First-principles data

With SevenNet-0 (machine-learned potential), we obtain for Rb2CdF4 in I4/mmm (remark: without LO-TO splitting) a top optical phonon of 365 cm⁻¹.
With HSE06, we obtain for Ca2CuGa in Fm-3m (remark: without LO-TO splitting) a top optical phonon of 198 cm⁻¹.
Calculations on BaTaBiO6 in P312 with PBEsol (remark: without LO-TO splitting) yield a top optical phonon of 693 cm⁻¹.
As measured, Si (diamond cubic, Fd-3m) at ambient pressure has a highest zone-centre phonon of 520 cm⁻¹ (single crystal, micro-Raman). With PBEsol, we obtain for Si in Ia-3 (at 6 GPa) (remark: without LO-TO splitting) a top optical phonon of 512 cm⁻¹.
Calculations on alpha-strontium metasilicate in C2/c ((100) biaxial strain, ε = +0.8%) with r²SCAN (remark: without LO-TO splitting) yield a top optical phonon of 1142 cm⁻¹.
Calculations on B4PAs2Sb in Pmm2 with PBEsol (remark: without LO-TO splitting) yield a top optical phonon of 757 cm⁻¹.
With PBEsol, we obtain for Co2Al3 in I4/mmm (remark: without LO-TO splitting) a top optical phonon of 418 cm⁻¹.
Measurements on CuGaSe2 (I-42d) find a highest zone-centre phonon of 257 cm⁻¹ (polarised infrared reflectivity). Calculations on CuGaSe2 (copper gallium diselenide) in P-4m2 with LDA (remark: without LO-TO splitting) yield a top optical phonon of 265 cm⁻¹.
With HISS, we obtain for Ni2TaAl3 in Cmmm (remark: without LO-TO splitting) a top optical phonon of 416 cm⁻¹.
With PBEsol, we obtain for Hg4MgS4Se in R3m (remark: without LO-TO splitting) a top optical phonon of 350 cm⁻¹.
Calculations on CuF3 in P6322 (-1% biaxial strain in the (10-10) plane) with PET-MAD-S 1.6 (machine-learned potential) (remark: without LO-TO splitting) yield a top optical phonon of 545 cm⁻¹.
With r²SCAN, we obtain for V2Fe in P-3m1 (under an applied pressure of 2.5 GPa) (remark: without LO-TO splitting) a top optical phonon of 324 cm⁻¹.
With SevenNet-l3i5 (machine-learned potential), we obtain for TiCoSi in P4/nmm (at 10 GPa) (remark: without LO-TO splitting) a top optical phonon of 422 cm⁻¹.
Calculations on TiWPtAl3 in Amm2 (-1% uniaxial deformation along [010]) with PBEsol (remark: without LO-TO splitting) yield a top optical phonon of 375 cm⁻¹.
With PBEsol, we obtain for YbNi2Si2 in I4/mmm (remark: without LO-TO splitting) a top optical phonon of 394 cm⁻¹.
Calculations on Sn5S2Se2Te in R3m (+2.4% biaxial strain in the (10-10) plane) with r²SCAN (remark: doubtful: the cells may differ in a second way, such as a distortion that only some of them made, so their differences needn't come from the stated change; without LO-TO splitting) yield a top optical phonon of 220 cm⁻¹.
With PET-MAD-S 1.6 (machine-learned potential), we obtain for Ni2B (dinickel boride) in I4/mcm ((001) biaxial strain, ε = +1%) (remark: without LO-TO splitting) a top optical phonon of 468 cm⁻¹.
With PET-MAD-S 1.6 (machine-learned potential), we obtain for LaAu4Pd in F-43m (remark: without LO-TO splitting) a top optical phonon of 204 cm⁻¹.
When unstrained PtCoO2 (delafossite, R-3m) is measured, the highest zone-centre phonon is 728 cm⁻¹ (A1g, highest of Raman-active modes only, Raman scattering). Calculations on PtCoO2 in R-3m (+3% biaxial strain in the (10-10) plane) with HSE06 (remark: without LO-TO splitting) yield a top optical phonon of 703 cm⁻¹.
With r²SCAN, we obtain for KHO in Cmc21 (remark: without LO-TO splitting) a top optical phonon of 3580 cm⁻¹.
With LDA, we obtain for SnHgSe2 in P63mc (remark: without LO-TO splitting) a top optical phonon of 213 cm⁻¹.
With BEEF-vdW, we obtain for InSBr (indium sulfide bromide) in Pmn21 (remark: without LO-TO splitting) a top optical phonon of 293 cm⁻¹.
With PBEsol, we obtain for Cs2PtCl2Br2 in Pmm2 ((001) biaxial strain, ε = -1%) (remark: without LO-TO splitting) a top optical phonon of 314 cm⁻¹.
As measured, NaBr (Fm-3m) has a highest zone-centre phonon of 135 cm⁻¹ (film, far-infrared transmission). Calculations on NaCl-type sodium bromide with PBEsol (remark: without LO-TO splitting) yield a top optical phonon of 137 cm⁻¹.